DFT results

Co<sub>3</sub>PtPd<sub>8</sub>Ni<sub>4</sub> (R3m) was studied in EAM (force field), where its cell volume per atom equals 13.4 Å3/atom.

Within DFT (r2SCAN), NaLaTi<sub>2</sub>O<sub>6</sub> (sodium lanthanum titanate) (Cmmm) is found to have a cell volume per atom of 11.6 Å3/atom.

rhombohedral cesium germanium chloride (R3m) was studied in DFT (r2SCAN), where its cell volume per atom equals 32.1 Å3/atom.

Within DFT (r2SCAN), AlIn<sub>2</sub>GaP<sub>4</sub> (P-42m) is found to have a cell volume per atom of 22.9 Å3/atom.

Within DFT (PBE), Hg<sub>2</sub>ZnTe<sub>2</sub>S (Cm) is found to have a cell volume per atom of 30.7 Å3/atom.

Within DFT (PBEsol), CuAu-ordered GaP<sub>0.5</sub>As<sub>0.5</sub> is found to have a cell volume per atom of 21.8 Å3/atom.

TiV<sub>3</sub>Al<sub>2</sub>C<sub>2</sub> (P3m1) was studied in DFT (PBEsol), where its cell volume per atom equals 12.1 Å3/atom.

LuSc<sub>2</sub>N<sub>3</sub> (P-3m1) was studied in DFT (PBEsol), where its cell volume per atom equals 11.8 Å3/atom.

Within DFT (PBE), ordered Si<sub>0.5</sub>Ge<sub>0.5</sub>C (P-4m2) is found to have a cell volume per atom of 11.4 Å3/atom.

Within rigid-ion Morse (force field), Fe<sub>2</sub>O<sub>3</sub> (ferric oxide) (R-3c) is found to have a cell volume per atom of 9.5 Å3/atom. Experimentally, Fe2O3 (C2/c) has a volume of 10.07 Å³/atom (293 K, diffraction).

Within DFT (PBE), FePdSi<sub>2</sub> (P2<sub>1</sub>) is found to have a cell volume per atom of 12.5 Å3/atom.

Within DFT (PBEsol), tetragonal hafnium oxide is found to have a cell volume per atom of 10.9 Å3/atom. When HfO2 (P21/c) is measured, the volume is 11.53 Å³/atom (diffraction).

Y<sub>3</sub>ScCu<sub>4</sub> (Im-3m) was studied in PET-MAD-S 1.6 (machine-learned potential), where its cell volume per atom equals 19.9 Å3/atom.

hexagonal silver oxide was studied in BLYP, where its cell volume per atom equals 15.8 Å3/atom. Experimentally, Ag2O (Pn-3m) has a volume of 17.50 Å³/atom (diffraction).

Within PBE+D3(BJ), ordered AlTe<sub>0.5</sub>Se<sub>0.5</sub> (R3m) is found to have a cell volume per atom of 27.3 Å3/atom.

Within DFT (PBEsol), ordered Al<sub>0.25</sub>Ga<sub>0.75</sub>N (Cm) is found to have a cell volume per atom of 11.1 Å3/atom.

ScInN2 (Cmmm) was studied in DFT (PBE), where its cell volume per atom equals 12.3 Å3/atom.

α-cristobalite GeO2 (P41212) was studied in DFT (PBEsol), where its cell volume per atom equals 14.7 Å3/atom. In the lab, GeO2 (P42/mnm) shows a volume of 9.22 Å³/atom (diffraction).

Within DFT (r2SCAN), InAl<sub>2</sub>AsSb<sub>2</sub> (Cm) is found to have a cell volume per atom of 28.8 Å3/atom.

TiIrO<sub>4</sub> (Cmmm) was studied in DFT (PBE), where its cell volume per atom equals 10.8 Å3/atom.

Within DFT (r2SCAN), ScCd<sub>3</sub> (P6<sub>3</sub>/mmc) is found to have a cell volume per atom of 21.1 Å3/atom. Experimentally, it has a volume of 21.05 Å³/atom (diffraction).

Within PET-OMAD-S (machine-learned potential), KNaIn<sub>2</sub>Te<sub>4</sub> (I422) is found to have a cell volume per atom of 31.7 Å3/atom.

YAl<sub>4</sub>N<sub>5</sub> (C2/m) was studied in DFT (r2SCAN), where its cell volume per atom equals 9.9 Å3/atom.

ordered Mg<sub>0.5</sub>Zn<sub>0.5</sub>O (R3m) was studied in SevenNet-0 (machine-learned potential), where its cell volume per atom equals 12.4 Å3/atom.

Cs<sub>3</sub>KAg<sub>4</sub>Ti<sub>2</sub>Te<sub>8</sub> (Amm2) was studied in PET-OMat-S+D3(BJ) (machine-learned potential), where its cell volume per atom equals 33.7 Å3/atom.

In (I4/mmm) was studied in PET-OMAD-S (machine-learned potential) (remark: doubtful: it relaxed to a cell whose proportions differ from the given one's by over 8%), where its cell volume per atom equals 25.6 Å3/atom. In experiments on it, the volume is 25.49 Å³/atom (diffraction).

Within r2SCAN+D3(BJ), Sc2CN (P4/mmm) is found to have a cell volume per atom of 11.9 Å3/atom.

Within DFT (PBE), Mo<sub>6</sub>CoIr (Pm-3) is found to have a cell volume per atom of 15.1 Å3/atom.

LaYNb<sub>2</sub>O<sub>8</sub> (P2) was studied in DFT (PBEsol), where its cell volume per atom equals 12.8 Å3/atom.

PdAu<sub>2</sub> (I4/mmm) was studied in DFT (r2SCAN), where its cell volume per atom equals 16.6 Å3/atom.

ordered MoS<sub>1.5</sub>Se<sub>0.5</sub> (P2<sub>1</sub>/m) was studied in PET-MAD-S 1.6+D3(BJ) (machine-learned potential), where its cell volume per atom equals 18.6 Å3/atom.

Within DFT (r2SCAN), B2 SrCd is found to have a cell volume per atom of 33.0 Å3/atom. Experimentally, it has a volume of 32.07 Å³/atom (diffraction).